Within OFR2, a W dopant on a Si site (4-fold site) in benitoite-type BaSi₄O₉ (1 out of 8) is found to have a calculated widest gap near the Fermi level of 2.486 eV and a calculated gap between filled and empty levels of 0.873 eV. Within hybrid DFT (HSE06), a Sc dopant on a Ca site in monocalcium aluminate (#11) (1 out of 4) is found to have a calculated widest gap near the Fermi level of 4.874 eV, a calculated gap between filled and empty levels of 1.732 eV, a net spin moment of the cell of 1 μB and a largest spin moment on one atom of 0.639 μB. Within DD-RSH-CAM, lutetium pyrosilicate (#92) is found to have a calculated widest gap near the Fermi level of 8.994 eV and a calculated gap between filled and empty levels of 8.994 eV. Experiment gives Lu2Si2O7 (C2/m) an optical gap of 7.15 eV (10 K, exciton peak in synchrotron VUV luminescence excitation). A Si dopant on an O site (6-fold site) in hexagonal lanthanum oxide (1 out of 18) was studied in DFT (r2SCAN), where its calculated widest gap near the Fermi level equals 0.935 eV and its calculated gap between filled and empty levels equals 0.000 eV. When undoped La2O3 (P-3m1) is measured, the band gap is 5.5 eV (optical edge). Within DFT (LDA), Si₅C₇ (#6) is found to have a calculated widest gap near the Fermi level of 0.540 eV and a calculated gap between filled and empty levels of 0.540 eV. A Zn dopant on an Ag site in AgHg₂AlS₄ (silver mercury aluminum sulfide) (#121) (1 out of 5) was studied in BLYP, where its calculated widest gap near the Fermi level equals 0.380 eV and its calculated gap between filled and empty levels equals 0.000 eV. Sc₂GeSe₄ (#160) was studied in hybrid DFT (HSE06), where its calculated widest gap near the Fermi level equals 0.410 eV and its calculated gap between filled and empty levels equals 0.410 eV. In₂Ga₄As₅Sb (#5) was studied in hybrid DFT (HSE06), where its calculated widest gap near the Fermi level equals 0.741 eV and its calculated gap between filled and empty levels equals 0.741 eV. Within hybrid DFT (HSE06), a Hg dopant on an Au site in Rb₃AuSn₄ intermetallic (#59) (1 out of 4) (remark: doubtful) is found to have a calculated widest gap near the Fermi level of 0.420 eV. A neutral Si antisite on the Ge site (site 3 of 7) in Ge₇Si₅ (#6) (24-site supercell) was studied in DD-RSH-CAM, where its calculated widest gap near the Fermi level equals 0.921 eV and its calculated gap between filled and empty levels equals 0.921 eV. Within optB88-vdW, an Au dopant on a Ta site in B-tantalum pentoxide (1 out of 12) (remark: doubtful) is found to have a calculated widest gap near the Fermi level of 1.393 eV. Experimentally, undoped Ta2O5 (phase not stated) has a band gap of 3.9 eV. AlB₃N₄ (#160) was studied in HSEsol, where its calculated widest gap near the Fermi level equals 4.221 eV and its calculated gap between filled and empty levels equals 4.221 eV.